DFT results

CuTiV(001) surface in #129
functional: DFT-r2SCAN
work function: 4.56 eV

As3Ni2Ti4 in #11
functional: r2SCAN+rVV10
volume: 14.3 Å³ per atom

double perovskite LiO6OsSm2
functional: DFT-r2SCAN
formation energy: -2.71 eV per atom

Al2PSb(110) surface in #122
functional: DFT-r2SCAN
ionization potential: 5.48 eV

ScAsTe in Pnma
functional: ensemble Monte Carlo (on r2SCAN's valleys corrected by HSE06)
remark: with couplings borrowed from higher states
fall of the electrons' velocity between the field of its maximum and twice that field: 9 %
maximum drift velocity of electrons: 0.48 10⁷ cm/s
field at which electrons reach 90% of their maximum velocity: 24 kV/cm
electron mobility along the field by Monte Carlo: 330 cm²/(V s)
mean energy of electrons at 100 kV/cm: 0.218 eV
mean velocity of electrons over their first 50 nm at 100 kV/cm: 0.58 10⁷ cm/s

Be4CdTe5 in #82, gap: HSE06, wavelength: 589, thickness: 500
functional: r2SCAN with independent particles and HSE06's gap, at long wavelengths
long-wave refractive index by independent particles: 2.652
long-wave birefringence by independent particles: 0.013

Se4Sn3Sr in #166
functional: r2SCAN+rVV10
density: 5.63 g/cm³
energy above competing phases: 66 meV/atom
cohesive energy: 3.78 eV/atom

BiInTi6(201) surface in #200
functional: DFT-r2SCAN
surface energy: 1.58 J/m²

Ca2Mn3O8 in C2/m
functional: DFT-r2SCAN
bulk modulus: 147 GPa
expt.: bulk modulus = 130 GPa (monoclinic layered, 120 K, high-pressure neutron powder diffraction)

Al4GeSb2Te in #121
functional: HSE06+D3
formation energy: -0.18 eV per atom

BeCuGaSe3 in #20, temperature: 600, bands: hse06, carriers: electrons, doping: 19
functional: AMSET without the carriers' screening of phonons (r2SCAN's bands fitted to HSE06's, with spin-orbit coupling)
Seebeck coefficient with 10¹⁹ electrons per cm³ at 600 K by AMSET: -181 μV/K
peak power factor with electrons at 600 K by AMSET: 5.5 μW/(cm K²)
peak power factor with electrons at 600 K by AMSET along the best axis: 6.7 μW/(cm K²)
ratio of the best axis's peak power factor with electrons at 600 K by AMSET to the worst axis's at that doping: 1.7
peak figure of merit with electrons at 600 K for an assumed lattice: 0.28

Ag3SnTe3(100) surface in #14
functional: DFT-r2SCAN
surface energy: 0.10 J/m²

Nb2O3 in C2/c
functional: DFT-r2SCAN
volume: 11.3 Å³ per atom

wolframite-type scandium niobate in #13
functional: G0W0 with spin-orbit coupling
calculated band gap: 5.48 eV
expt.: band gap = 4.8 eV (monoclinic wolframite-type, powder, UV-vis diffuse reflectance)

LiRhTe2 in #164
functional: r2SCAN+rVV10
density: 7.08 g/cm³
energy above competing phases: 34 meV/atom
cohesive energy: 3.80 eV/atom
states at Fermi level: 0.23 per eV per atom

orthorhombic molybdenum monoboride(130) surface
functional: r2SCAN+rVV10
surface energy: 3.14 J/m²

ZnAlAsS in Pmn21
functional: r2SCANh
formation energy: -0.84 eV per atom

BaRhIn3Sn in Pmma
functional: DFT-r2SCAN
net magnetic moment: 0.00 μB per atom

Co2In5Zr4 in #10
functional: DFT-r2SCAN
largest atomic moment: 1.07 μB
magnetisation: 0.00 T
size of the spin polarisation at Fermi level: 0.00 %
lead of parallel spins over the best other order: -35 meV per magnetic atom

O12SnV6(01-12) surface in #148
functional: DFT-r2SCAN
work function: 5.01 eV

Sc5Ti3N8 in R-3m
functional: r2SCAN, for the best-conducting or the mean polarisation
energy of the lowest plasmon for the best-conducting or the mean polarisation: 1.78 eV

Pd3Ti2 in #63
functional: linear response in r2SCAN
electron-phonon coupling λ: 0.41

inverse spinel magnesium gallate in #74
functional: Boltzmann equation in r2SCAN+U
share of the lattice thermal conductivity that is tunnelling between modes at 300 K by the Boltzmann equation in r2SCAN+U: 1.47 %
ratio of the best direction's lattice thermal conductivity to the worst's at 300 K by the Boltzmann equation in r2SCAN+U: 1.11
lattice thermal conductivity in its worst direction at 300 K by the Boltzmann equation in r2SCAN+U: 28.56 W/(m K)
mean width of the phonons, as a share of their frequency, at 300 K by the Boltzmann equation in r2SCAN+U: 1.06 %
mean lattice thermal conductivity at 300 K by the Boltzmann equation in r2SCAN+U: 29.69 W/(m K)
mean lattice thermal conductivity in r2SCAN+U at 300 K in grains of 50 nm: 9.2 W/(m K)
expt.: MgGa2O4 (spinel, Fd-3m): thermal conductivity = 16.26 W/(m K) (single crystal, 298 K)

Y2MgPd2 in P4/mbm
functional: DFT-r2SCAN
lowest plasma frequency of any direction: 3.27 eV
highest plasma frequency of any direction: 4.11 eV
plasma frequency along a: 4.11 eV
plasma frequency along b: 4.11 eV
plasma frequency along c: 3.27 eV
root-mean-square Fermi velocity: 4.26 10⁵ m/s